Within PBEsol, GeSnSeTe (R-3m) is found to have a density of 6.355 g/cm³, a mean distance to the nearest neighbour of 2.917 Å, a lattice constant a of 4.187 Å, a lattice constant c of 41.09 Å and a mean distance from the Ge site to its 6 nearest neighbours of 2.898 Å.

Within rVV10, LaY5Cl6 (Cm) is found to have a density of 3.837 g/cm³, a mean distance to the nearest neighbour of 2.795 Å, a lattice constant a of 6.539 Å, a lattice constant b of 11.32 Å, a lattice constant c of 9.556 Å and a β of the conventional cell of 103.2 °.

La2TaNb3Au4 (C222) was studied in r2SCAN, where its density equals 11.57 g/cm³, its mean distance to the nearest neighbour equals 2.871 Å, its lattice constant a equals 5.559 Å, its lattice constant b equals 14.07 Å, its lattice constant c equals 5.599 Å and its mean distance from the Au site to its 5 nearest neighbours equals 2.871 Å.

Within r2SCAN, palmierite-type Nb₂Ba₃O₈ is found to have a density of 5.318 g/cm³, a mean distance to the nearest neighbour of 2.030 Å, a lattice constant a of 6.062 Å, a lattice constant c of 21.36 Å and a mean distance from the Nb site to its 4 nearest neighbours of 1.849 Å. Measurements on it find a = 6.048, c = 21.289 Å (diffraction).

NaLiCa2AsP (Pm) (2 + 2 superlattice) was studied in r2SCAN, where its density equals 2.378 g/cm³, its mean distance to the nearest neighbour equals 2.822 Å, its lattice constant a equals 6.710 Å, its lattice constant b equals 4.763 Å, its lattice constant c equals 9.440 Å and its β of the conventional cell equals 90.03 °.

Within r2SCAN, AlSrSiO₄F (C2/c) is found to have a density of 4.098 g/cm³, a mean distance to the nearest neighbour of 1.785 Å, a lattice constant a of 6.581 Å, a lattice constant b of 8.700 Å, a lattice constant c of 7.000 Å and a β of the conventional cell of 114.1 °.

Within PBEsol, GaTi₂Hf (Pmmm) is found to have a density of 8.388 g/cm³, a mean distance to the nearest neighbour of 2.792 Å, a lattice constant a of 3.010 Å, a lattice constant b of 3.637 Å, a lattice constant c of 6.220 Å and a mean distance from the Ga site to its 12 nearest neighbours of 2.857 Å.

Ca₂Si₃GeO₁₀ (P-1) was studied in r2SCAN, where its density equals 3.952 g/cm³, its mean distance to the nearest neighbour equals 1.735 Å, its lattice constant a equals 5.297 Å, its lattice constant b equals 5.351 Å, its lattice constant c equals 6.667 Å and its mean distance from Ge to its 4 nearest neighbours equals 1.861 Å.

MnCaF₆ (R-3) ((0001) biaxial strain, ε = +1.5%) was studied in HSE06, where its density equals 2.708 g/cm³, its mean distance to the nearest neighbour equals 1.857 Å, its shortest distance from F to its first shell of neighbours equals 1.799 Å and its longest distance from F to its first shell of neighbours equals 1.799 Å. As measured, unstrained MnCaF6 (LiSbF6 type, R-3) has a density of 3.07 g/cm³ (powder, X-ray density).

CdPb₃Se₄ (C2/m) was studied in HSE06, where its density equals 7.853 g/cm³, its mean distance to the nearest neighbour equals 2.941 Å, its lattice constant a equals 14.17 Å, its lattice constant b equals 4.278 Å, its lattice constant c equals 7.440 Å and its β of the conventional cell equals 100.1 °.

Within r2SCAN, Tl₄CdP₄S (R3m) is found to have a density of 6.612 g/cm³, a mean distance to the nearest neighbour of 2.588 Å, a lattice constant a of 4.258 Å, a lattice constant c of 52.11 Å and a mean distance from the Tl site to its 4 nearest neighbours of 2.610 Å.

Sn₂CaSrTeS₃ (Pm) was studied in r2SCAN, where its density equals 4.247 g/cm³, its mean distance to the nearest neighbour equals 2.760 Å, its lattice constant a equals 7.520 Å, its lattice constant b equals 4.199 Å, its lattice constant c equals 7.679 Å and its β of the conventional cell equals 108.3 °.

Zr6AgIn (Pm-3) was studied in r2SCAN, where its density equals 7.325 g/cm³, its mean distance to the nearest neighbour equals 2.851 Å, its lattice constant a equals 5.589 Å and its mean distance from the Ag site to its 12 nearest neighbours equals 3.116 Å.

Pd₂Si (palladium silicide) (I4/mmm) was studied in r2SCAN, where its density equals 9.492 g/cm³, its mean distance to the nearest neighbour equals 2.503 Å, its lattice constant a equals 2.951 Å, its lattice constant c equals 9.678 Å and its mean distance from the Pd site to its 12 nearest neighbours equals 2.783 Å. Measurements on Pd2Si (hexagonal) find a density of 9.462 g/cm³ (large cell with 96 formula units, X-ray density).

SnCuScS₃ (Ama2) was studied in PBEsol, where its density equals 4.761 g/cm³, its mean distance to the nearest neighbour equals 2.407 Å, its lattice constant a equals 9.560 Å, its lattice constant b equals 12.61 Å, its lattice constant c equals 3.743 Å and its mean distance from the Sc site to its 6 nearest neighbours equals 2.590 Å.

Cd₂SeS (Cmmm) was studied in r2SCAN, where its density equals 4.903 g/cm³, its mean distance to the nearest neighbour equals 2.564 Å, its lattice constant a equals 10.14 Å, its lattice constant b equals 10.48 Å, its lattice constant c equals 4.281 Å and its mean distance from S to its 4 nearest neighbours equals 2.556 Å.

Within HSE06, PbCl₂F (I4/mmm) is found to have a density of 3.779 g/cm³, a mean distance to the nearest neighbour of 2.344 Å, a lattice constant a of 7.623 Å, a lattice constant c of 8.987 Å, a mean distance from F to its nearest neighbour of 2.129 Å and a mean distance from Cl to its nearest neighbour of 2.501 Å.

Within r2SCAN, RhTa (P4/nmm) is found to have a density of 14.66 g/cm³, a mean distance to the nearest neighbour of 2.620 Å, a lattice constant a of 3.266 Å, a lattice constant c of 6.029 Å and a mean distance from the Rh site to its 14 nearest neighbours of 2.936 Å.

Au6InSn (Fm-3m) was studied in r2SCAN, where its density equals 15.71 g/cm³, its mean distance to the nearest neighbour equals 2.980 Å, its lattice constant a equals 8.428 Å and its mean distance from the Au site to its 12 nearest neighbours equals 2.980 Å.

Within r2SCAN, MoNb (Cmmm) is found to have a density of 9.406 g/cm³, a mean distance to the nearest neighbour of 2.770 Å, a lattice constant a of 3.222 Å, a lattice constant b of 4.593 Å, a lattice constant c of 4.506 Å and a mean distance from the Nb site to its 8 nearest neighbours of 2.787 Å.

RuMoTi (P4/nmm) was studied in r2SCAN, where its density equals 9.085 g/cm³, its mean distance to the nearest neighbour equals 2.606 Å, its lattice constant a equals 3.094 Å, its lattice constant c equals 9.352 Å and its mean distance from the Ti site to its 14 nearest neighbours equals 2.862 Å.

SnNi₂Hf₂ (Cmmm) was studied in r2SCAN, where its density equals 11.46 g/cm³, its mean distance to the nearest neighbour equals 2.555 Å, its lattice constant a equals 4.003 Å, its lattice constant b equals 13.07 Å, its lattice constant c equals 3.286 Å and its mean distance from the Hf site to its 6 nearest neighbours equals 2.670 Å.

V₂NiCo₃Si₆ (Fmm2) was studied in r2SCAN, where its density equals 5.418 g/cm³, its mean distance to the nearest neighbour equals 2.315 Å, its lattice constant a equals 7.541 Å, its lattice constant b equals 7.559 Å, its lattice constant c equals 10.88 Å and its mean distance from Co to its 8 nearest neighbours equals 2.321 Å.

Ag3AuSe2 (R32) was studied in r2SCAN, where its density equals 7.304 g/cm³, its mean distance to the nearest neighbour equals 2.485 Å, its lattice constant a equals 7.846 Å, its lattice constant c equals 8.680 Å and its mean distance from the Se site to its 4 nearest neighbours equals 2.518 Å. When Ag3AuSe2 (fischesserite, I4132) is measured, the density is 9.05 g/cm³ (calculated from X-ray cell).

Within r2SCAN, Zr3HfTi2Ge2Si (Amm2) is found to have a density of 7.183 g/cm³, a mean distance to the nearest neighbour of 2.689 Å, a lattice constant a of 3.772 Å, a lattice constant b of 12.32 Å, a lattice constant c of 7.173 Å and a mean distance from Ti to its 12 nearest neighbours of 2.953 Å.

SnIn₂BaO₆ (R3) was studied in r2SCAN, where its density equals 6.855 g/cm³, its mean distance to the nearest neighbour equals 2.155 Å, its lattice constant a equals 5.683 Å, its lattice constant c equals 15.11 Å and its mean distance from the Ba site to its 6 nearest neighbours equals 2.736 Å.

ZnCaO₂ (Cmcm) was studied in HSE06, where its density equals 4.585 g/cm³, its mean distance to the nearest neighbour equals 2.063 Å, its lattice constant a equals 3.189 Å, its lattice constant b equals 10.94 Å, its lattice constant c equals 5.711 Å and its mean distance from the Ca site to its 6 nearest neighbours equals 2.429 Å.

KSrMgIn (F-43m) was studied in r2SCAN, where its density equals 3.042 g/cm³, its mean distance to the nearest neighbour equals 3.612 Å, its lattice constant a equals 8.342 Å and its mean distance from the K site to its 8 nearest neighbours equals 3.612 Å.

Within r2SCAN, Rb4SiCN4 (C2/m) is found to have a density of 3.176 g/cm³, a mean distance to the nearest neighbour of 2.013 Å, a lattice constant a of 12.44 Å, a lattice constant b of 6.095 Å, a lattice constant c of 6.089 Å and a β of the conventional cell of 97.15 °.

SnMg₂SiP₄ (I-4) was studied in r2SCAN, where its density equals 2.905 g/cm³, its mean distance to the nearest neighbour equals 2.358 Å, its lattice constant a equals 5.792 Å, its lattice constant c equals 10.88 Å, its mean distance from Si to its 4 nearest neighbours equals 2.253 Å and its mean distance from Sn to its 4 nearest neighbours equals 2.516 Å.

Within r2SCAN, Ga₂NbTa (Pm) is found to have a density of 10.52 g/cm³, a mean distance to the nearest neighbour of 2.527 Å, a mean distance from Nb to its 11 nearest neighbours of 2.896 Å and a mean distance from Ta to its 11 nearest neighbours of 2.896 Å.

Within r2SCAN, Al₅TaTi₂ (Pmmm) is found to have a density of 5.376 g/cm³, a mean distance to the nearest neighbour of 2.754 Å, a lattice constant a of 3.876 Å, a lattice constant b of 4.037 Å, a lattice constant c of 8.123 Å and a mean distance from the Ta site to its 12 nearest neighbours of 2.843 Å.